Simulation summary

DFT-HSE06 gives NaLaIn₂I₆ in No. 146 a volume of 46.4 Å³/atom.
r²SCAN+rVV10 gives A15 V₃Sn a volume of 14.9 Å³/atom. As measured, it has a volume of 15.44 Å³/atom (diffraction).
DFT-HSE06 gives KYbBr₃ in No. 221 (remark: 4f levels left out) a calculated band gap of 5.07 eV.
DFT-r2SCAN predicts that Al₄SiC₄ in No. 186 has an elastic constant C33 of 408.8 GPa, an elastic constant C44 of 121.3 GPa, a Poisson's ratio (Hill average) of 0.198, a longitudinal speed of sound in a polycrystal of 10.93 km/s, a transverse speed of sound in a polycrystal of 6.706 km/s and an elastic Debye temperature of 985.7 K.